* TlIF6 in R-3m: PBEsol formation energy -1.7 eV/atom
* FeSi-type PtAl, uniaxial strain ∥ [001]: -2.4%, transverse dimensions constant: TASK density of states N(E) averaged over approximately EF ± 0.2 eV 0.158 states/eV per atom
* SiSSe in I-4m2: MACE-MPA-0+D3(BJ) (machine-learned potential) average volume per atom 23 Å3/atom
* CrIr2Rh in P4/mmm: PBEsol+SOC calculated electronic band gap 0.0 eV
* Mg4S2SeTe in P-4m2: r²SCAN elastic-constant Debye temperature TD 279.1 K
* Mn5PtPdNi3 in Amm2: HSE06 (remark: doubtful: it includes the strain energy of another functional's geometry) formation energy -0.5 eV/atom
* Co2NiCu2Al5 in Cm: HSE06 average volume per atom 13 Å3/atom
* C18H4Cl4N4S4 in P-1: HSE06+D3 calculated minimum direct band gap 2.114 eV
* Pb3Zn3SeTe5 in P3m1, cell parameters taken from Cd3Zn3SeTe5: LDA calculated electronic band gap 0.0 eV
* montroydite (HgO) in Pnma: LMBJ reciprocal of the direction-averaged inverse hole effective mass 1.542 m_0
* kawazulite (Bi2SeTe2): r2SCAN+rVV10 K0 31 GPa [measured: Bi2SeTe2 (alloy, R-3m): bulk modulus = 38.3 GPa (synchrotron powder diffraction)]
* RbKAg2Te2 in P-3m1: HSE06 average volume per atom 34 Å3/atom
* HfZrPt2AlBi in I-4, under uniaxial strain of -2% in the [001] direction: PBEsol electron effective mass 0.68 m_0
* InGaSSe in P63mc: MACE-MPA-0+D3(BJ) (machine-learned potential) polycrystalline shear modulus in the Voigt-Reuss-Hill approximation 16.47 GPa, Young's modulus E in the Hill approximation 41.47 GPa, single-crystal elastic constant C11 72.93 GPa, single-crystal elastic constant C12 28.33 GPa, single-crystal elastic constant C13 9.05 GPa, single-crystal elastic constant C33 39.07 GPa
* CaZrN2 in R-3m, cell parameters taken from SrZrN2: r2SCAN+rVV10 calculated electronic band gap 0.9 eV
* PbMgSe2 in C2/m: r²SCAN lattice parameter a 13.63 Å, lattice constant b 4.106 Å, unit-cell parameter c 7.296 Å, density 6.448 g cm⁻³, average nearest-neighbor distance 2.847 Å
* CoAu4Cu3 in P3m1: PET-OMat-S (machine-learned potential) K0 138 GPa
* TiSn3O8 in Immm, +2% biaxial strain in (001), no Poisson relaxation: MACE-MPA-0 (machine-learned potential) energy relative to the unstrained structure 13.86 meV per atom, avg. in-plane stress (+ = tension) 8.746 GPa
* Y3AlO6 in R3, at 12 GPa: PBEsol static dielectric constant κ 16
* Rb2PdNiH6 in P-3m1, cell parameters taken from K2PdNiH6: r²SCAN calculated electronic band gap 0.3 eV
* Cd2HgZnS4 in Pm, ordered Pm structure with 62% unlike-atom pairs: HSE06 calculated electronic band gap 1.6 eV
* Al3PAs2 in I-4m2: PET-OMat-S (machine-learned potential) lowest optical-branch frequency at the BZ center (negative for an imaginary mode) 89.88 cm⁻¹
* TiMo2S6 in Cm, (100) biaxial strain, ε = -2%: r2SCAN+D3(BJ) distance from molybdenum to the furthest atom in its first coordination sphere 2.440 Å, lattice strain Δd/d0 of the (100) planes 1.771 %
* SnWS4 in P-4m2, on the lattice of TiSnS4: HSE06 calculated electronic band gap 0.0 eV